Crystal  Symmetry  Case  Method  Remark  Result  measured
Ga2PAs  C2  cell parameters taken from In2PAs  PBE  -  softest optical mode frequency at q = 0 (negative if unstable) 75.12 cm-1  -
W2Se3Te  P3m1  +1% (0001) biaxial strain  rev-vdW-DF2  -  atomic volume 22.1 Å³ per atom  -
B2 ScRu  -  -  RPBE  -  atomic volume 16.9 Å³ per atom  volume 16.43 Å³/atom (diffraction)
BaPbFeBiO6  F-43m  -  PBEsol  -  heat of formation -1.49 eV/atom  -
SnSiGe2  P3m1  +1.2% uniaxial strain along [1-100]  PBE  -  cell length a 4.206 Å; lattice parameter c 13.70 Å; calculated density 4.658 g cm⁻³; average nearest-neighbor distance ⟨dNN⟩ 2.506 Å; shortest Ge–neighbor distance in the first coordination shell 2.438 Å; maximum distance from Ge to its first-shell neighbors 2.685 Å  -
Mn3TeO6 (manganese orthotellurate)  R-3  +2% (0001) biaxial strain  MACE-MPA-0 (machine-learned potential)  not the ground state  atomic volume 13.0 Å³ per atom  unstrained Mn3TeO6 (R-3): volume 12.11 Å³/atom (293 K, diffraction)
NbAlB4  Pmmm  +2.4% (100) biaxial strain  PET-MAD-S 1.6 (machine-learned potential)  -  atomic volume 9.3 Å³ per atom  -
TlAuSnF6  P3m1  -  AM05  -  electron effective mass m* 1.57 m₀  -
Sr2PbHf3O9  P4/mmm  +3.6% shear strain between [100] and [001]  PBE0@PBE  -  calculated band-gap energy 5.13 eV  -
ScGa2AlO6  Cm  at 3 gigapascals  PBE  -  cell length a 11.03 Å; b-axis lattice constant 3.026 Å; lattice parameter c 6.502 Å; calculated density 4.890 g cm⁻³; average nearest-neighbor distance ⟨dNN⟩ 1.907 Å; average distance from the Sc site to its 4 nearest neighbors 2.014 Å  -
WVS3Se  P3m1  -  rVV10  -  calculated density 5.984 g cm⁻³; average nearest-neighbor distance ⟨dNN⟩ 2.433 Å; cell length a 3.249 Å; lattice parameter c 24.88 Å; average distance from the V site to its 6 nearest neighbors 2.416 Å  -
CuAu-ordered copper indium diselenide  -  +3% uniaxial strain parallel to [001]  PBE  without LO-TO splitting  ω_max(Γ) 197 cm-1  unstrained CuInSe2 (I-42d): highest zone-centre phonon 212 cm⁻¹ (unpolarised far-infrared reflectivity)
MgZnGa4O8  F-43m  -  PBE0  -  calculated band-gap energy 5.06 eV  Zn0.5Mg0.5Ga2O4 (alloy, spinel, Fd-3m): optical gap 4.75 eV (single crystal, optical absorption)
B4 zinc oxide  -  -  PBEsol  -  K0 146 GPa  bulk modulus 142.4 GPa (wurtzite)
merenskyite (palladium ditelluride)  -  +2% uniaxial strain parallel to [1-100]  PBEsol  without LO-TO splitting  ω_max(Γ) 183 cm-1  -
trechmannite (AgAsS2)  -  -  HSE06@PBE  -  calculated band-gap energy 1.92 eV  AgAsS2 (phase not stated): band gap 2.11 eV (295 K, indirect, polarization parallel to crystal axis, indirect absorption edge)
LiNO2  Imm2  -  PBEsol  -  calculated band-gap energy 2.00 eV  -
Ga4AsSb3  R3m  -  PBEsol  -  heat of formation -0.15 eV/atom  -
Co6HfZr2Si6  C2/m  +1.5% uniaxial strain along [100]  PET-OMat-S (machine-learned potential)  -  energy relative to the unstrained structure 2.211 meV per atom; uniaxial normal stress (compression negative) 3.413 GPa  -
HfZrC2  R-3m  +2.4% (11-20) biaxial strain  PBEsol  -  lattice parameter c 16.45 Å; calculated density 9.436 g cm⁻³; average nearest-neighbor distance ⟨dNN⟩ 2.327 Å; shortest Zr–neighbor distance in the first coordination shell 2.346 Å; maximum distance from Zr to its first-shell neighbors 2.387 Å; perpendicular strain ε⊥ along the (11-20) normal -1.193 %  -
MoReS2Te2  P-6m2  -  PET-OMat-S (machine-learned potential)  doubtful: it includes the strain energy of another functional's geometry  heat of formation -0.27 eV/atom  -
Ru2PtAg  P3m1  -  PBEsol  -  atomic volume 14.5 Å³ per atom  -
rutile titanium dioxide  -  +1.5% (001) biaxial strain  PBE  -  softest optical mode frequency at q = 0 (negative if unstable) -124.8 cm-1  -
SbVBr8  P2  -1.5% biaxial strain in the (010) plane  PBE+D3(BJ)  -  atomic volume 30.0 Å³ per atom  -